* rutile-type rhodium dioxide, -4.5% equibiaxial strain in (110): DFT (PBEsol) volume per atom 9.6 Å^3/atom
* tetragonal hafnium silicate (HfSiO₄) (I4₁/amd, tetragonal): DFT-LDA volume per atom 10.5 Å^3/atom [lab value: volume 10.73 Å³/atom (diffraction)]
* wurtzite aluminum nitride (P6₃mc, hexagonal), under 4.5 GPa: MEAM (force field) volume per atom 10.3 Å^3/atom [lab value: AlN (P63mc) at ambient pressure: volume 10.43 Å³/atom (diffraction)]
* NbSiC (P4/nmm): r2SCAN meta-GGA volume per atom 11.9 Å^3/atom
* hcp Ag (P63/mmc): EAM (force field) volume per atom 17.1 Å^3/atom [lab value: volume 17.81 Å³/atom (diffraction)]
* cubic barium (Ba) (Im3̄m, cubic): DFT-LDA volume per atom 49.7 Å^3/atom [lab value: volume 63.44 Å³/atom (300 K, diffraction)]
* chalcopyrite NaPN₂ (I4̄2d, tetragonal): PET-OMAD-S (machine-learned potential) volume per atom 10.8 Å^3/atom [lab value: volume 10.78 Å³/atom (diffraction)]
* cubic boron nitride, +0.5% equibiaxial strain in (111): DFT (PBEsol) volume per atom 5.9 Å^3/atom [lab value: unstrained BN (F-43m): volume 5.91 Å³/atom (diffraction)]
* β′-AuZn, +1.6% equibiaxial strain in (001): DFT (PBEsol) volume per atom 15.4 Å^3/atom [lab value: unstrained AuZn (Pm-3m): volume 16.23 Å³/atom (diffraction)]
* orthorhombic Pd1 Sr1 (Cmcm, orthorhombic): DFT-LDA volume per atom 25.1 Å^3/atom
* B2 CoAl (Pm-3m), +2% uniaxial strain along [001]: DFT (PBEsol) volume per atom 11.3 Å^3/atom
* Zn4SO3 (P-43m): PET-OMAD-S (machine-learned potential) volume per atom 13.4 Å^3/atom
* hexagonal ReB2 (P63/mmc), -0.5% uniaxial strain along [0001]: r2SCAN meta-GGA volume per atom 9.0 Å^3/atom [lab value: unstrained ReB2 (P63/mmc): volume 9.08 Å³/atom (diffraction)]
* tetragonal Al1 B2 N2 P1 (I4̄m2, tetragonal), -1.2% equibiaxial strain in (001): DFT (PBEsol) volume per atom 9.2 Å^3/atom
* rhombohedral barium nitride hydride (Ba₂NH) (R3̄m, rhombohedral), +0.5% equibiaxial strain in (0001): RPBE volume per atom 25.8 Å^3/atom [lab value: unstrained Ba2NH (R-3m): volume 23.97 Å³/atom (293 K, diffraction)]
* hexagonal H₂CdO₂: PBE+D3(BJ) volume per atom 10.1 Å^3/atom [lab value: H2CdO2 (Cm): volume 9.85 Å³/atom (diffraction)]
* trigonal Ge2 La1 Si2 (P3̄m1, trigonal): r2SCAN meta-GGA volume per atom 21.7 Å^3/atom
* tetragonal Al1 In2 Sb3 (I4̄m2, tetragonal): DFT (PBEsol) volume per atom 32.7 Å^3/atom
* A15 V₃Sb (Pm3̄n, cubic): DFT (PBE) volume per atom 15.0 Å^3/atom [lab value: volume 14.71 Å³/atom (diffraction)]
* fcc Ir (Fm-3m), +3.6% uniaxial strain along [001]: DFT (PBE) volume per atom 14.7 Å^3/atom [lab value: unstrained Ir (Fm-3m): volume 14.15 Å³/atom (diffraction)]
* tetragonal Al1 As1 In2 P2 (I4̄m2, tetragonal): DFT (PBEsol) volume per atom 24.4 Å^3/atom
* tetragonal rutile tin dioxide: SCAN volume per atom 12.1 Å^3/atom [lab value: volume 11.91 Å³/atom (diffraction)]
* pyrite-type rhodium diselenide (Pa3̄, cubic): DFT (PBE) volume per atom 18.8 Å^3/atom [lab value: volume 17.84 Å³/atom (diffraction)]
* zinc-blende ZnSe, -2% equibiaxial strain in (111): DFT (PBE) volume per atom 23.0 Å^3/atom [lab value: unstrained ZnSe (F-43m): volume 22.76 Å³/atom (diffraction)]